Calculations on cubic TaKSe₃ (Pm-3m) with r2SCAN yield a volume of 26.3 Å³ per atom.
Calculations on trigonal GaBP₂ (P3m1) (under an applied pressure of 1.5 GPa) with LDA yield a volume of 15.1 Å³ per atom.
In the lab, Na3Sb (P63/mmc) shows a volume of 29.48 Å³/atom (diffraction). Calculations on hexagonal Na3Sb (P63/mmc) with PET-MAD-S 1.6 (machine-learned potential) yield a volume of 29.0 Å³ per atom.
With revPBE, we obtain for NbTa (Pm-3m) a volume of 18.5 Å³ per atom.